DFT results

| Compound | Symmetry | Case | Theory | Remark | Result | expt. |
|---|---|---|---|---|---|---|
| NaAgCdGeO4 | I-4 | - | SevenNet-l3i5 (machine-learned potential) | - | elastic tensor component C44 21.24 GPa; Poisson's ratio from the Hill-averaged bulk and shear moduli 0.382; isotropic aggregate V_P 4.482 km/s; speed of sound (shear waves, polycrystal) 1.961 km/s; Θ_D (elastic) 265.5 K | - |
| RuPtNiAl3 | P4mm | - | SevenNet-l3i5 (machine-learned potential) | - | elastic tensor component C44 47.77 GPa; Poisson's ratio from the Hill-averaged bulk and shear moduli 0.396; isotropic aggregate V_P 5.081 km/s; speed of sound (shear waves, polycrystal) 2.110 km/s; Θ_D (elastic) 298.4 K | - |
| HfNi6Al | P4/mmm | - | PET-OMat-S (machine-learned potential) | - | elastic tensor component C44 124.8 GPa; Poisson's ratio from the Hill-averaged bulk and shear moduli 0.290; isotropic aggregate V_P 5.629 km/s; speed of sound (shear waves, polycrystal) 3.062 km/s; Θ_D (elastic) 443.9 K | - |
| Y3AuCu2 | P4/mmm | - | PET-MAD-S 1.6 (machine-learned potential) | - | elastic tensor component C44 31.95 GPa; Poisson's ratio from the Hill-averaged bulk and shear moduli 0.310; isotropic aggregate V_P 3.933 km/s; speed of sound (shear waves, polycrystal) 2.065 km/s; Θ_D (elastic) 246.9 K | - |
| ScPdSn | F-43m | - | DFT-HSE06 | - | elastic tensor component C44 31.66 GPa; Poisson's ratio from the Hill-averaged bulk and shear moduli 0.350; isotropic aggregate V_P 4.617 km/s; speed of sound (shear waves, polycrystal) 2.218 km/s; Θ_D (elastic) 266.9 K | - |
| RbIBr2 | P63/mmc | - | DFT-PBEsol | - | elastic tensor component C44 -0.20 GPa | - |
| SrCa2TeO6 | R-3 | - | MACE-MPA-0+D3(BJ) (machine-learned potential) | - | elastic tensor component C44 53.30 GPa; Poisson's ratio from the Hill-averaged bulk and shear moduli 0.275; isotropic aggregate V_P 6.324 km/s; speed of sound (shear waves, polycrystal) 3.524 km/s; Θ_D (elastic) 480.5 K | - |
| tellurium | P3121 | at 0.5 GPa | DFT-PBEsol | - | elastic tensor component C44 49.00 GPa; Poisson's ratio from the Hill-averaged bulk and shear moduli 0.243; isotropic aggregate V_P 3.320 km/s; speed of sound (shear waves, polycrystal) 1.935 km/s; Θ_D (elastic) 202.2 K | Te (P3121) at ambient pressure: longitudinal speed of sound = 2610 m/s, Debye temperature = 153 K (low-temperature value); Te (P3221) at ambient pressure: transverse speed of sound = 1.41 km/s (polycrystal, 98% dense, ultrasonic pulse-echo); Te (hexagonal, P3121) at ambient pressure: Poisson's ratio = 0.33; Te (trigonal, P3121) at ambient pressure: C44 = 32.7 GPa (single crystal, 298 K) |
| MgSc2N | P63/mmc | - | PET-OMat-S (machine-learned potential) | - | elastic tensor component C44 18.01 GPa; Poisson's ratio from the Hill-averaged bulk and shear moduli 0.291; isotropic aggregate V_P 6.399 km/s; speed of sound (shear waves, polycrystal) 3.471 km/s; Θ_D (elastic) 440.8 K | - |
| ScIn5N6 | P-4m2 | - | DFT-PBEsol | - | elastic tensor component C44 73.55 GPa; Poisson's ratio from the Hill-averaged bulk and shear moduli 0.340; isotropic aggregate V_P 5.643 km/s; speed of sound (shear waves, polycrystal) 2.781 km/s; Θ_D (elastic) 375.4 K | - |
| Ca4GeTe5 | I4 | - | PET-OMAD-S (machine-learned potential) | - | elastic tensor component C44 16.68 GPa; Poisson's ratio from the Hill-averaged bulk and shear moduli 0.226; isotropic aggregate V_P 3.856 km/s; speed of sound (shear waves, polycrystal) 2.295 km/s; Θ_D (elastic) 242.4 K | - |
| Ti2AlSi | P4/mmm | - | MACE-MPA-0 (machine-learned potential) | - | elastic tensor component C44 104.1 GPa; Poisson's ratio from the Hill-averaged bulk and shear moduli 0.298; isotropic aggregate V_P 7.351 km/s; speed of sound (shear waves, polycrystal) 3.942 km/s; Θ_D (elastic) 530.8 K | - |
| LaYHgZn | F-43m | - | DFT-HSE06 | - | elastic tensor component C44 32.78 GPa; Poisson's ratio from the Hill-averaged bulk and shear moduli 0.303; isotropic aggregate V_P 3.478 km/s; speed of sound (shear waves, polycrystal) 1.850 km/s; Θ_D (elastic) 205.7 K | - |
| AgIn3As2Se2 | P-4m2 | - | DFT-PBEsol | - | elastic tensor component C44 24.44 GPa; Poisson's ratio from the Hill-averaged bulk and shear moduli 0.344; isotropic aggregate V_P 3.753 km/s; speed of sound (shear waves, polycrystal) 1.832 km/s; Θ_D (elastic) 202.3 K | - |
| BSi2As | I-42d | - | MACE-MPA-0 (machine-learned potential) | - | elastic tensor component C44 61.07 GPa; Poisson's ratio from the Hill-averaged bulk and shear moduli 0.267; empirically estimated Vickers hardness 6.560 GPa; isotropic aggregate V_P 6.116 km/s; speed of sound (shear waves, polycrystal) 3.449 km/s; Θ_D (elastic) 452.1 K | - |
| Nb3Au | P4/mmm | - | PET-OMAD-S (machine-learned potential) | - | elastic tensor component C44 43.97 GPa; Poisson's ratio from the Hill-averaged bulk and shear moduli 0.378; isotropic aggregate V_P 4.489 km/s; speed of sound (shear waves, polycrystal) 1.989 km/s; Θ_D (elastic) 258.0 K | Nb3Au (A15, Pm-3n): Debye temperature = 280 K (calorimetric) |
| TiSnPtS6 | R3 | - | SevenNet-0+D3(BJ) (machine-learned potential) | doubtful: it relaxed to a cell whose proportions differ from the given one's by over 8% | elastic tensor component C44 4.38 GPa; Poisson's ratio from the Hill-averaged bulk and shear moduli 0.363 | - |
| YGaAlN3 | P63mc | - | PET-MAD-S 1.6 (machine-learned potential) | - | elastic tensor component C44 5.84 GPa; Poisson's ratio from the Hill-averaged bulk and shear moduli 0.412 | - |
| LuHBr2 | P63/mmc | - | PET-OMAD-S+D3(BJ) (machine-learned potential) | - | elastic tensor component C44 7.70 GPa; Poisson's ratio from the Hill-averaged bulk and shear moduli 0.250 | - |
| B4P2AsSb | P-4m2 | - | PET-OMat-S (machine-learned potential) | - | elastic tensor component C44 132.1 GPa; Poisson's ratio from the Hill-averaged bulk and shear moduli 0.158; empirically estimated Vickers hardness 17.33 GPa; isotropic aggregate V_P 7.891 km/s; speed of sound (shear waves, polycrystal) 5.027 km/s; Θ_D (elastic) 686.0 K | - |
| PtO | P42/mmc | - | DFT-PBEsol | - | elastic tensor component C44 37.88 GPa; Poisson's ratio from the Hill-averaged bulk and shear moduli 0.411; isotropic aggregate V_P 4.398 km/s; speed of sound (shear waves, polycrystal) 1.706 km/s; Θ_D (elastic) 247.0 K | - |
| K2Ag2SeTe | P-6m2 | - | DFT-PBEsol | - | elastic tensor component C44 12.27 GPa; Poisson's ratio from the Hill-averaged bulk and shear moduli 0.268; isotropic aggregate V_P 3.241 km/s; speed of sound (shear waves, polycrystal) 1.824 km/s; Θ_D (elastic) 197.1 K | - |
| Cd2HgZn3Se6 | P3m1 | - | PET-OMat-S (machine-learned potential) | - | elastic tensor component C44 17.37 GPa; Poisson's ratio from the Hill-averaged bulk and shear moduli 0.319; isotropic aggregate V_P 3.619 km/s; speed of sound (shear waves, polycrystal) 1.865 km/s; Θ_D (elastic) 207.7 K | - |
| MgPd2Ga | P63/mmc | - | MACE-MPA-0 (machine-learned potential) | - | elastic tensor component C44 28.70 GPa; Poisson's ratio from the Hill-averaged bulk and shear moduli 0.342; isotropic aggregate V_P 4.197 km/s; speed of sound (shear waves, polycrystal) 2.055 km/s; Θ_D (elastic) 266.3 K | - |
| NaRhCl6 | R-3 | - | SevenNet-0 (machine-learned potential) | doubtful: it relaxed to a cell whose proportions differ from the given one's by over 8% | elastic tensor component C44 4.47 GPa; Poisson's ratio from the Hill-averaged bulk and shear moduli 0.347; isotropic aggregate V_P 2.719 km/s; speed of sound (shear waves, polycrystal) 1.317 km/s; Θ_D (elastic) 147.8 K | - |
| ZrHgS2 | R-3m | - | PET-OMAD-S (machine-learned potential) | - | elastic tensor component C44 4.61 GPa; Poisson's ratio from the Hill-averaged bulk and shear moduli 0.247 | - |
| ZrRuC | P-62m | - | PET-OMAD-S (machine-learned potential) | - | elastic tensor component C44 158.8 GPa; Poisson's ratio from the Hill-averaged bulk and shear moduli 0.259; isotropic aggregate V_P 7.007 km/s; speed of sound (shear waves, polycrystal) 3.996 km/s; Θ_D (elastic) 571.7 K | - |
| NaTl2NbSe4 | I-42m | - | PET-MAD-S 1.6 (machine-learned potential) | - | elastic tensor component C44 2.94 GPa; Poisson's ratio from the Hill-averaged bulk and shear moduli 0.363; isotropic aggregate V_P 2.198 km/s; speed of sound (shear waves, polycrystal) 1.018 km/s; Θ_D (elastic) 110.3 K | - |
| SrZn3Si | I4mm | - | DFT-PBEsol | - | elastic tensor component C44 51.62 GPa; Drude ħω_p (rms average over x, y and z) 5.502 eV; Drude plasma frequency for light polarized in the basal plane 5.362 eV; intraband plasma energy for polarisation parallel to the c axis 5.771 eV; bulk resistivity × MFP, directional mean 13.94 10⁻¹⁶ Ω m²; basal-plane resistivity scaling figure of merit (ρ_0λ) 14.31 10⁻¹⁶ Ω m² | - |
| RhNiCu | P4mm | - | SevenNet-0 (machine-learned potential) | - | elastic tensor component C44 90.12 GPa; Poisson's ratio from the Hill-averaged bulk and shear moduli 0.368; isotropic aggregate V_P 4.979 km/s; speed of sound (shear waves, polycrystal) 2.278 km/s; Θ_D (elastic) 328.7 K | - |
| CaCuAl | P-62m | - | PET-MAD-S 1.6 (machine-learned potential) | - | elastic tensor component C44 48.04 GPa; Poisson's ratio from the Hill-averaged bulk and shear moduli 0.243; isotropic aggregate V_P 5.438 km/s; speed of sound (shear waves, polycrystal) 3.168 km/s; Θ_D (elastic) 385.9 K | - |
| Ti3Bi2 | R-3m | - | PET-OMat-S (machine-learned potential) | - | elastic tensor component C44 44.97 GPa; Poisson's ratio from the Hill-averaged bulk and shear moduli 0.306; isotropic aggregate V_P 3.769 km/s; speed of sound (shear waves, polycrystal) 1.993 km/s; Θ_D (elastic) 237.5 K | - |